When RbC2O2 (space group C2/m, #12) is calculated with PBEsol, the low-frequency dielectric constant is 6.0.
When Na2N3Br (space group P4/mbm, #127) is calculated with revTPSS, the theoretical E_gap is 3.17 eV.
When MnRhPtSn intermetallic (space group F-43m, #216) is calculated with PBEsol (remark: doubtful: the cell is unstable against strain in DFT), the stiffness matrix element C11 is 118.4 GPa, the stiffness matrix element C12 is 223.7 GPa and the stiffness matrix element C44 is 79.93 GPa.
When ordered Hf0.5Zr1.5Zn (space group P4mm, #99) is calculated with LDA, the DOS within ~0.2 eV of E_F is 1.049 states/eV per atom.
When SrCa2Al intermetallic (space group P4/mmm, #123) is calculated with HSE06, the Debye characteristic temperature from elastic data is 254.5 K.
We ran PBEsol on Pt2CoAl3 intermetallic (space group P4/mmm, #123) and found that its formation energy is -0.82 eV per atom.
When SnGeSi (space group Cm, #8) is calculated with PBEsol (remark: doubtful: it relaxed to a cell whose proportions differ from the given one's by over 8%), the maximum phonon frequency at Γ (simulation cell) is 423.5 cm⁻¹ and the mixing energy relative to Ge2Si and Sn2Si in the Imma structure is 9.131 meV per atom.
When the titanium vanadium aluminum carbide Ti3VAl2C2 (space group P3m1, #156) is calculated with PBEsol, the bulk modulus K is 152 GPa.
We ran SevenNet-0 (machine-learned potential) on ordered Sr2Si0.5Ge0.5O4 (space group F222, #22) and found that its bulk modulus K is 80 GPa.
We ran r²SCAN+D4 on Bi3O4Br (space group P4/mmm) and found that its directional harmonic mean hole mass ⟨1/m_h*⟩⁻¹ is 3.103 m₀.
We ran r2SCAN on LiBSiS4 (space group I-4) and found that its directional harmonic mean hole mass ⟨1/m_h*⟩⁻¹ is 0.621 m₀.
We ran PET-OMat-S (machine-learned potential) on L12 PtNi3 (space group Pm-3m) (remark: without LO-TO splitting) and found that its highest-frequency Γ mode without LO–TO splitting is 255 cm⁻¹.
When Rb2HfBrI5 (space group I4mm, #107) is calculated with PET-MAD-S 1.6 (machine-learned potential) (remark: without LO-TO splitting), the highest-frequency Γ mode without LO–TO splitting is 195 cm⁻¹.
We ran r2SCAN on Pb4CdSTe4 (space group R3m, #160) ([11-20], [1-100] shear strain component = +1.2%) and found that its strain energy per atom is 0.197 meV per atom and its τ_shear is 0.179 GPa.
We ran WC on MgZnY intermetallic (space group P-62m, #189) and found that its formation energy is -0.08 eV per atom.
We ran HSE06 on Ru2B (space group Pnnm) and found that its DOS within ~0.4 eV of E_F is 0.626 states/eV per atom and its maximum phonon frequency at Γ (simulation cell) is 674.3 cm⁻¹.
When ordered Mg0.25Cd0.25Zn0.5O (space group I-42m, #121) is calculated with PBEsol, the directional harmonic mean hole mass ⟨1/m_h*⟩⁻¹ is 0.534 m₀, the isotropic shear modulus μ (Hill approximation) is 33.40 GPa, the modulus of elasticity (Hill average) is 92.13 GPa, the stiffness matrix element C11 is 152.4 GPa and the stiffness matrix element C12 is 118.1 GPa.
When the beryllium cadmium zinc telluride BeCd2ZnTe4 (space group R3m, #160) is calculated with PBEsol, the frequency of the lowest Γ-point optical mode (negative values denote imaginary frequencies) is 26.60 cm⁻¹.
We ran r2SCAN on the indium aluminum nitride InAl2N3 (space group Cmc21, #36) and found that its cell parameter a is 9.759 angstrom, its lattice parameter b is 5.611 angstrom, its unit cell dimension c is 5.199 angstrom, its crystallographic density D_x is 4.918 g/cm³ and its mean nearest-neighbour (NN) spacing is 1.934 angstrom.
When Ag2Zn2AlGaSe6 (space group P1) is calculated with PET-MAD-S 1.6 (machine-learned potential), the frequency of the lowest Γ-point optical mode (negative values denote imaginary frequencies) is 37.56 cm⁻¹.
We ran HSEsol on the yttrium lanthanum indium oxide Y2LaInO (space group P4/mmm, #123) (in the unit cell of Y2ScInO) and found that its theoretical E_gap is 0.00 eV.
When PtPbSbO6 (space group P312, #149) is calculated with HSE06, the bulk modulus K is 122 GPa.
When the beryllium telluride BeTe (space group P42/mnm, #136) is calculated with PBEsol, the theoretical E_gap is 1.84 eV. As measured, BeTe (zincblende, F-43m) has a band gap of 2.7 eV.
We ran DD-r²SCANH+SOC on Na2HfBrI5 (space group I4mm) and found that its theoretical minimum direct band gap is 4.046 eV.
When ZrAgZnIn intermetallic (space group P4mm, #99) is calculated with LDA, the formation energy is -0.24 eV per atom.
We ran HSE06 on Zr2MoIn intermetallic (space group P4/mmm, #123) (remark: without LO-TO splitting) and found that its highest-frequency Γ mode without LO–TO splitting is 239 cm⁻¹.
When SnSiO4 (space group Cmmm) is calculated with PBEsol, the average volume per atom is 9.9 Å^3/atom.
When ordered Sn0.5Ge0.5Se0.5Te0.5 (space group P4mm, #99) is calculated with MACE-MPA-0 (machine-learned potential), the average volume per atom is 28.6 Å^3/atom.
We ran r²SCAN+D3(BJ) on TiSn3S6Te2 (space group P3m1, #156) (uniaxially strained by -3% along [11-20]) and found that its DOS within ~0.4 eV of E_F is 0.261 states/eV per atom, its strain energy per atom is 7.216 meV per atom and its uniaxial normal stress (compression negative) is -3.167 GPa.
We ran N12-SX on the cesium thallium chloride Cs4TlCl5 (space group I4, #79) (uniaxially strained by -2.4% along [100]) and found that its theoretical E_gap is 5.23 eV.
When Sc2FeAuC (space group P4/mmm) (at 4 GPa) is calculated with HSE06, the average volume per atom is 14.7 Å^3/atom.
We ran LDA on MgZn2Sb2 (space group C2/m) and found that its DOS within ~0.4 eV of E_F is 0.201 states/eV per atom.